Q: What does DFT (r2SCAN) give for zirconium titanium nickel telluride (Zr3Ti3NiTe2) (space group P-62m, #189)?
A: The mass density is 7.01 g/cm^3, the ΔE vs. competing phases is -31 meV per atom, the E_coh is 5.10 eV per atom and the density of states at the Fermi energy is 0.65 per eV per atom.

Q: What does r²SCAN+rVV10 give for KSnS (space group P-3m1)?
A: The magnetic moment is 0.00 μ_B/atom.

Q: What does DFT (r2SCAN) give for the Li-Mg-Ga compound Li2MgGa3 (space group I41/amd, #141)?
A: The integrated solar absorptance A_sol of an optically flat surface is 28 %, the plasmonic figure of merit −ε′/ε″ at 300 nm is 1.78, the reflectance at 300 nm is 77 %, the luminous transmittance in daylight (10 nm film) is 14 % and the polarised reflectance contrast ΔR at 300 nm is 11 points.

Task: estimate the r²SCAN+rVV10 result for strontium nickel germanide (Sr2Ni5Ge3) (space group R-3m, #166).
Answer: cell volume per atom 17.3 A^3/atom

Q: What does DFT (r2SCAN) give for lanthanum nickel arsenide (LaNiAs) (space group P-6m2, #187)?
A: The electrical resistivity of a square nanowire 8 nm wide at 300 K (r2SCAN) is 85.2 uOhm cm.

In the lab, TlBr (Pm-3m) shows a formation enthalpy of -172.4 kJ/mol (298 K).
Q: What does r²SCAN+rVV10 give for orthorhombic thallous bromide?
A: The ΔH_f is -0.94 eV per atom.

Task: estimate the Boltzmann equation in PET-MAD, on a structure that the potential relaxed and DFT didn't result for cesium tantalum copper phosphide (Cs5TaCu2P4) (space group P-1, #2) (temperature: 300).
Answer: mean lattice thermal conductivity κ_L at 300 K (BTE, machine learning potential) 0.35 W m⁻¹ K⁻¹, phonon thermal conductivity in the direction of highest conductivity at 300 K from Boltzmann transport calculations with an ML potential 0.45 W m⁻¹ K⁻¹, lattice thermal conductivity along the least conductive direction at 300 K (BTE, machine-learned potential) 0.27 W m⁻¹ K⁻¹, max-to-min anisotropy ratio of the phonon thermal conductivity at 300 K from BTE calculations with a machine-learned force field 1.71, average lattice thermal conductivity without isotope scattering at 300 K from the Boltzmann transport equation with a machine-learned interatomic potential 0.35 W m⁻¹ K⁻¹ and mode-averaged relative phonon linewidth ⟨Γ/ω⟩ (MLFF + BTE, 300 K) 4.5 %

Q: What does hybrid DFT (HSE06) give for K2SO3 (space group P-3m1)?
A: The calculated min. direct gap is 6.57 eV.

Task: estimate the derived from perturbation theory for the dielectric response (r²SCAN) result for YSeCl (space group Pmmn).
Answer: largest minus intermediate principal index of refraction 0.166

Task: estimate the the Bethe-Salpeter equation (on r²SCAN's bands, from G0W0's gap) result for Li3NbO4 (space group C2/m) (gap: G0W0).
Answer: calculated first bright exciton energy (based on the G0W0 gap) 5.51 eV

Task: estimate the r²SCAN+rVV10 result for CaBr2 (calcium dibromide) (space group Pbcn, #60) (temperature: 300).
Answer: four-phonon scattering rate of heat-carrying phonons normalized to their total rate at 300 K (Boltzmann equation, r2SCAN functional) 21 % and r2SCAN BTE mean free path Λ_50 at 50% thermal conductivity accumulation at 300 K 5.6 nm

Task: estimate the r²SCAN+rVV10 with independent particles and G0W0's gap, at long wavelengths result for NaBa3SnSb (space group Pmn21) (gap: G0W0, wavelength: 1064, thickness: 500).
Answer: index of refraction n(λ → ∞) at the independent-particle level 3.43 and independent-particle birefringence Δn in the long-wavelength limit 0.212

Q: What does PBEsol, at 300 K with vibrations give for rubidium copper telluride (RbCuTe) (space group P63/mmc, #194)?
A: The mean atomic volume at T = 300 K from the PBEsol functional with lattice vibrations is 30.54 A^3/atom.

Task: estimate the r²SCAN+rVV10 result for niobium antimonide (NbSb) (space group P-6m2, #187).
Answer: cell volume per atom 21.0 A^3/atom

Task: estimate the DFT (r2SCAN) result for Rb2Al2As2O7 (space group P-3m1).
Answer: magnetic moment 0.00 μ_B/atom

Task: estimate the r²SCAN+rVV10 result for NH4Na2I3 (space group I-42m) (remark: without LO-TO splitting).
Answer: top zone-centre optical mode 3390 cm^-1

Task: estimate the DFT (r2SCAN) result for the Ca-Pt-Cd compound CaPtCd2 (space group Pnma, #62).
Answer: signed spin polarisation of the current (majority +, minority −) 0.0 %, ω_p,min over all directions 3.57 eV, ω_p (maximum over directions) 4.34 eV, resistivity–MFP product 18.6 10⁻¹⁶ Ω m², resistivity–mean free path product along the most favorable axis 15.3 10⁻¹⁶ Ω m² and resistivity–mean free path product along the least favorable axis 20.9 10⁻¹⁶ Ω m²

Experimentally, V2O5 (Pmmn) has a band gap of 2.1 eV.
Q: What does hybrid DFT (HSE06) give for V2O5 (space group C2/m)?
A: The calculated bandgap energy is 3.54 eV.

Q: What does hybrid DFT (HSE06) give for CaGeN2 (space group I-42d, #122)?
A: The magnetic moment is 0.00 μ_B/atom.

Q: What does DFT (r2SCAN) give for potassium gold arsenide (K2AuAs) (space group Cmcm, #63)?
A: The ε_s is 11.9.

In the lab, UO2(SO4) (phase not stated) shows a density of 5.24 g/cm³.
Q: What does DFT (r2SCAN) give for UO2(SO4) (space group I-43d)?
A: The mass density is 4.95 g/cm^3, the ΔE vs. competing phases is 63 meV per atom and the E_coh is 5.49 eV per atom.

Task: estimate the DFT (r2SCAN) result for the (01-17) surface of BaLa4Ti4O15 (space group P-3c1).
Answer: surface energy per unit area 1.17 J m⁻²

Q: What does hybrid DFT (HSE06) give for AsP7 (space group Cm)?
A: The calculated min. direct gap is 0.11 eV.

Q: What does r²SCAN+rVV10 give for KNaSbF7 (space group P3, #143)?
A: The cell volume per atom is 17.6 A^3/atom.

Task: estimate the DFT-LDA result for Ni3CdInS2 (space group R-3m) (compare: mixture).
Answer: DFT-LDA bandgap E_g 0.00 eV

Task: estimate the DFT (r2SCAN) result for MoRuGe (space group Pnma).
Answer: mass density 10.08 g/cm^3, ΔE vs. competing phases 121 meV per atom, E_coh 5.35 eV per atom and density of states at the Fermi energy 0.61 per eV per atom

Q: What does DFT (PBEsol) give for the Y-Rh-Zn compound YRh2Zn3 (space group Pma2, #28)?
A: The ΔH_f is -0.52 eV per atom.

In experiments on SnSe (Fm-3m), the volume is 27.27 Å³/atom (diffraction).
Task: estimate the DFT (r2SCAN) result for SnSe (tin(II) selenide) (space group C2/m, #12).
Answer: cell volume per atom 28.6 A^3/atom

Q: What does DFT (PBEsol) give for PaPtP (space group P63/mmc)?
A: The cell volume per atom is 18.5 A^3/atom.

Q: What does hybrid DFT (HSE06) give for magnesium platinum fluoride (MgPtF6) (space group R-3, #148)?
A: The calculated bandgap energy is 4.73 eV.

Task: estimate the DFT (r2SCAN) result for cesium indium fluoride (CsInF4) (space group P4/mbm, #127).
Answer: mass density 4.82 g/cm^3, ΔE vs. competing phases 6 meV per atom and E_coh 4.02 eV per atom

Task: estimate the self-consistent phonons (a learned potential corrected by r²SCAN+rVV10, on DFT's structure as the potential relaxed it when warm) result for rubidium calcium antimonide (RbCaSb) (space group P4/nmm, #129) (temperature: 300).
Answer: minimum static SCPH frequency in the supercell at 300 K with a machine-learned potential corrected to r2SCAN 20 cm^-1, static frequency of the softest cell-doubling mode at 300 K (SCPH, r2SCAN-corrected potential) 20 cm^-1, static frequency of the lowest Γ-point optical phonon at 300 K from SCPH with an r2SCAN-corrected potential 48 cm^-1, lowest optical phonon frequency at q = 0 in the static limit, if the mode is polar, at 300 K from SCPH with a machine-learned potential corrected to r2SCAN 48 cm^-1, anharmonicity measure σ at 300 K from SCPH with an r2SCAN+rVV10-corrected potential 0.21 and SCPH volume V at T = 300 K with an interatomic potential corrected to the r2SCAN level 41.05 A^3/atom